Formula  Symmetry  Case  lab value  Method  Remark  Result
2H-cuprous aluminate  No. 194  -  volume = 9.99 Å³/atom (diffraction)  HSE06  -  volume per atom 10.0 Å³/atom
orthorhombic BaSrNiCu<sub>2</sub>  No. 63  -  -  r2SCAN  -  bulk modulus K 18 GPa
(1 2 0)-oriented orthorhombic Ti<sub>2</sub>CuZnSi<sub>2</sub> surface  No. 31  -  -  r2SCAN  -  surface energy per unit area 1.52 J m-2
(1 1 2)-oriented triclinic PbCr<sub>2</sub>Sn<sub>3</sub>O<sub>8</sub>(PO<sub>4</sub>)<sub>4</sub> surface  No. 1  -  -  band alignment in G0W0 (on r2SCAN's bands)  -  quasiparticle ionisation energy (IE) from G_0W_0 10.00 eV; EA (G0W0, most stable surface) 5.22 eV
orthorhombic LiSiB<sub>6</sub>  No. 64  gap: HSE06, wavelength: 589, thickness: 500  -  an independent-particle absorption spectrum (r2SCAN, shifted to HSE06's gap)  -  calculated absorption onset offset E<sub>onset</sub> − E<sub>g</sub> 0.54 eV; optical constant n at 589 nm 2.95; birefringence value (Δn) at λ = 589 nm 0.056
rhombohedral ScZrMnAl<sub>3</sub>  No. 160  -  -  r2SCAN  -  formation energy from the elements -0.51 eV/atom
rhombohedral Rb<sub>2</sub>ZnSiH<sub>6</sub>  No. 166  -  -  r2SCAN  -  theoretical density 2.30 g cm⁻³; cohesive energy per atom 2.38 eV/atom
Co2BeSi  Fm-3m  -  -  r2SCAN  -  bulk modulus K 241 GPa
(2 1 0)-oriented cubic ordered GaSb<sub>0.75</sub>As<sub>0.25</sub> surface  No. 215  -  -  r2SCAN+rVV10  -  surface energy per unit area 0.87 J m-2
orthorhombic KCuHfSe<sub>3</sub>  No. 63  -  -  r2SCAN  -  bulk modulus K 38 GPa
CoRu2Si3  P212121  -  -  r2SCAN  -  volume per atom 12.4 Å³/atom
CaTh(BO3)2  R-3  -  -  r2SCAN  -  volume per atom 12.8 Å³/atom
alpha-Al2O3  R-3c  -  -  PBEsol  -  total magnetic moment per atom 0.00 μB per atom
monoclinic GdHg<sub>11</sub>PSe<sub>4</sub>S<sub>7</sub>  No. 7  -  -  HSE06  -  calculated smallest direct gap 1.08 eV
BiMg16As7N24  Pm  -  -  r2SCANh  -  volume per atom 12.2 Å³/atom
spinel ZnSc<sub>2</sub>O<sub>4</sub>  -  N replacing O (N<sub>O</sub>)  -  r2SCAN, against HSE06's band edges  -  depth of the donor charge transition level from the CBM 3.39 eV; acceptor ionization energy 2.07 eV; distance of the deepest charge transition level from the closer band edge 2.07 eV
orthorhombic Ni<sub>7</sub>Cu<sub>4</sub>Si  No. 47  -  -  r2SCAN  the magnetic order is undecided  largest site-resolved magnetic moment 0.37 Bohr magnetons; magnetisation μ<sub>0M</sub> 0.18 T; absolute spin polarisation at the Fermi level 39 %; energy advantage of parallel spin alignment over the best alternative arrangement 1 meV per magnetic atom
orthorhombic zinc pyroarsenate  No. 43  -  -  HSE06  -  calculated VBM–CBM gap 4.40 eV
monoclinic K<sub>2</sub>CeO<sub>3</sub>  No. 12  -  -  the study of doping limits (r2SCAN, against HSE06's band edges)  -  n-type doping limit below the CBM -0.05 eV
Rb2Sn2O3  R-3m  -  -  HSE06  -  calculated smallest direct gap 1.64 eV; calculated electronic band gap E<sub>g</sub> with SOC included 1.55 eV
Li10Mg9Ta4O24  P1  -  -  r2SCAN  -  total magnetic moment per atom 0.00 μB per atom
tetragonal PdSeBr  No. 131  -  -  r2SCAN  -  total magnetic moment per atom 0.00 μB per atom
cubic ScCu<sub>4</sub>Zn  No. 216  -  -  r2SCAN  -  G 57 GPa; Young's modulus E 150 GPa
monoclinic Ba<sub>3</sub>BiO<sub>5</sub>  No. 14  neutral Ba vacancy (V<sub>Ba</sub>), Ba-rich conditions  -  r2SCAN+rVV10  -  formation energy 5.06 eV
Sc3Ti13C14  Pm-3m  -  -  r2SCAN  -  volume per atom 11.2 Å³/atom
LiB3N  P21/c  -  -  HSE06  -  calculated smallest direct gap 1.45 eV
rhombohedral YbAl<sub>2</sub>GeTe<sub>5</sub>  No. 160  -  -  r2SCAN+D4  -  volume per atom 31.4 Å³/atom
monoclinic PbCu<sub>12</sub>Zn<sub>6</sub>Ge<sub>5</sub>S<sub>24</sub>  No. 5  -  -  r2SCANh  -  calculated VBM–CBM gap 1.27 eV
cubic Co<sub>4</sub>Al<sub>3</sub>Ge  No. 229  -  -  r2SCAN  -  volume per atom 11.4 Å³/atom
La3As2Se  Immm  -  -  PBEsol  -  volume per atom 28.1 Å³/atom
Ba16CuV7F48  P-1  -  -  r2SCAN+U  -  volume per atom 17.2 Å³/atom
Lu2YC  Immm  -  -  r2SCAN+D4  -  volume per atom 23.7 Å³/atom